With r2SCAN+U, we obtain for Mn1 Mo2 O4 (Cmcm, #63) a calculated least direct gap of 2.74 eV.

Calculations on Be2 F8 Na1 Y1 (I4̄m2, #119) with HSE06 yield a calculated least direct gap of 10.39 eV, a density of 3.33 g/cm³ and an energy above competing phases of -18 meV/atom.

Calculations on Li1 P2 S6 Ti1 (C2, #5) with r2SCAN+rVV10 yield a calculated least direct gap of 0.70 eV.

Calculations on Al1 Be3 Li1 O5 (R3m, #160) with HSE06 yield a calculated least direct gap of 9.13 eV.

With HSE06+D3, we obtain for Br1 Li2 Nb1 Se2 (R3̄m, #166) a calculated least direct gap of 1.70 eV, a density of 5.60 g/cm³ and an energy above competing phases of 27 meV/atom.

Calculations on Na1 O4 Rh1 Ti1 (Cmc2₁, #36) with HSE06 yield a calculated least direct gap of 3.06 eV.

With r2SCAN, we obtain for lanthanum gadolinium oxide (LaGdO₃) (P3m1, #156) a calculated least direct gap of 4.42 eV.

Calculations on Hg1 O6 Pt3 (Cmmm, #65) with HSE06 yield a calculated least direct gap of 1.15 eV.

Calculations on yellow mercury diiodide (Cmc2₁, #36) with HSE06 yield a calculated least direct gap of 2.83 eV. Measurements on HgI2 (tetragonal, P42/nmc) find a band gap of 2.13 eV (300 K, direct).

With HSE06, we obtain for AgSnF6 (P-1) a calculated least direct gap of 2.96 eV.

Calculations on Ag1 Au1 C4 Cs2 (I4/mmm, #139) with HSE06 yield a calculated least direct gap of 3.18 eV, a density of 4.17 g/cm³ and an energy above competing phases of 363 meV/atom.

Calculations on Cs1 Cu1 F6 Mn1 (C2/c, #15) with r2SCAN+U yield a calculated least direct gap of 1.13 eV.

Calculations on 1T-Sc₂CCl₂ with HSE06 yield a calculated least direct gap of 2.04 eV.

Calculations on F6 Ta1 Tl1 (Fm3̄m, #225) with HSE06 yield a calculated least direct gap of 6.34 eV.

Calculations on Ag2 Be1 S4 Si1 (I4̄, #82) with r2SCANh yield a calculated least direct gap of 3.55 eV, a density of 4.14 g/cm³ and an energy above competing phases of -4 meV/atom.

Calculations on Ag4 K1 O10 Y5 (R3̄m, #166) with HSE06 yield a calculated least direct gap of 4.46 eV.

With HSE06, we obtain for Ag2 Se4 Sn1 Sr1 (I4̄2m, #121) a calculated least direct gap of 1.41 eV and a density of 5.61 g/cm³.

With r2SCANh, we obtain for AgO (P21/c) a calculated least direct gap of 1.07 eV and a density of 7.60 g/cm³. Measurements on it find a density of 7.483 g/cm³ (298 K).

Calculations on Rb2Al2Se3S (P-1) with HSE06 yield a calculated least direct gap of 3.85 eV.

With HSE06, we obtain for As1 At3 Ba3 (P2₁/m, #11) a calculated least direct gap of 2.18 eV.

Calculations on Ba2 O6 Sb1 Ta1 (R3, #146) with r2SCANh yield a calculated least direct gap of 3.87 eV, a density of 6.90 g/cm³ and an energy above competing phases of 117 meV/atom.

Calculations on spinel ZnSc₂Se₄ with r2SCAN+rVV10 yield a calculated least direct gap of 0.48 eV. In the lab, it shows a band gap of 1.33 eV (powder, band-to-band photoluminescence peak).

With HSE06, we obtain for Al2 Ge1 Mg1 O6 (R3, #146) a calculated least direct gap of 6.48 eV.

With r2SCAN+U, we obtain for Sr2BiFeO6 (Fm-3m) a calculated least direct gap of 0.73 eV.